We ran BLYP on the (11-20) facet of Mg1 S1 Se4 Zn4 (R3m) (8.1 Å film) and found that its conduction band minimum below the vacuum level is 3.25 eV.

We ran HSE06@PBE on a sheet of SiP (C2/m) (1 layer) and found that its conduction band minimum below the vacuum level is 3.58 eV.

When a neutral Te antisite on the S site (Te_S) (site 1 of 2) in a sheet of In4 S2 Se1 Te1 (32-atom cell) is calculated with PBE+D3(BJ) (remark: doubtful), the conduction band minimum below the vacuum level is 4.25 eV.

We ran HSE06@PBE on a sheet of 2H-SnS2 (P-3m1) (3 layers) and found that its conduction band minimum below the vacuum level is 4.95 eV. Measurements on SnS2 (P-3m1) find an electron affinity of 4.16 eV (single crystal, 300 K, slight surface contamination, possible band bending, XPS and IPES).

We ran GGA-PBE on the (11-20) facet of Al5 As4 P1 (R3m) (6.0 Å film) and found that its conduction band minimum below the vacuum level is 5.04 eV.

When the (110) facet of tetragonal AgInSe2 (8.8 Å film) is calculated with PBEsol+D3(BJ), the conduction band minimum below the vacuum level is 4.68 eV.

When the (110) facet of rock-salt SrTe (Fm-3m) (4.7 Å film) is calculated with vdW-DF, the conduction band minimum below the vacuum level is 1.77 eV. Measurements on SrTe (Fm-3m) find an electron affinity of 2.4 eV (temperature dependence of conductivity and thermionic emission).

We ran GGA-PBEsol on the (001) facet of scheelite-type PbWO4 (9.2 Å film) and found that its conduction band minimum below the vacuum level is 4.15 eV.

When a sheet of BiSbSeTe2 (P2/m) (1 layer) is calculated with MS2, the conduction band minimum below the vacuum level is 4.37 eV.

When the (010) facet of Cd2 S1 Te2 Zn1 (Imm2) (4.3 Å film) is calculated with LDA, the conduction band minimum below the vacuum level is 3.96 eV.

We ran WC on the (100) facet of Si3 Sn1 (Pmn21) (8.1 Å film, hydrogen-capped) and found that its conduction band minimum below the vacuum level is 3.55 eV.

When a sheet of Ga2 Se1 Te1 (P3m1) (1 layer) is calculated with HSE06@PBE (remark: doubtful), the conduction band minimum below the vacuum level is 3.87 eV.

We ran GGA-PBEsol on the (11-20) facet of 2H-SiC (P63mc) (9.2 Å film, hydrogen-capped) and found that its conduction band minimum below the vacuum level is 2.40 eV.

When the (100) facet of Pb2 S1 Se1 (P4/nmm) (8.6 Å film) is calculated with GGA-PBEsol, the conduction band minimum below the vacuum level is 3.54 eV.

When a sheet of Hf3SnS6Se2 is calculated with GGA-PBEsol, the conduction band minimum below the vacuum level is 6.04 eV.

We ran PBE+D3(BJ) on a sheet of Ga1 In1 S2 (R3m) (4 layers) (remark: doubtful) and found that its conduction band minimum below the vacuum level is 4.28 eV.